Calculated properties

compound; symmetry; system; theory; remark; result; lab value
AlOCl; Pca2_1; -; MACE-MPA-0+D3(BJ) (machine-learned potential); -; ΔHf -2.55 eV atom⁻¹; AlOCl (Pmmn): formation enthalpy -794.8 kJ/mol, or -2.746 eV/atom (powder, 298 K, solution calorimetry)
Hf2ZrNi; P4/mmm; -; PET-OMat-S (machine-learned potential); -; cell volume per atom 19.2 Å³/atom; -
Ta4W3Ru; Pmmm; neutral Ta vacancy (next to 8 W), 32-atom cell, from the pure elements; SevenNet-l3i5 (machine-learned potential); -; E_f 3.38 eV; -
skutterudite LaRu4As12; -; Pt on the Ru site (Pt_Ru), 1 out of 8; hybrid DFT (HSE06); -; DOS within ~0.4 eV of EF 0.072 states/eV per atom; -
Ti4TaNb3C8; C2/m; neutral Ti vacancy (V_Ti) (site 2 of 2), 48 atoms per supercell; DFT (PBEsol); -; DOS within ~0.4 eV of EF 0.283 states/eV per atom; -
Nb14FePt; P4/mmm; -; DFT (PBEsol); -; DOS within ~0.4 eV of EF 0.860 states/eV per atom; -
Cu7Ge; Fm-3m; Sb substituting for Ge, 1 in 4; MS1; doubtful; DOS within ~0.4 eV of EF 0.311 states/eV per atom; -
TlO3Cl(11-20) surface; R3m; t_film = 11.9 Å; DFT (r2SCAN); -; electron affinity χ 2.26 eV; -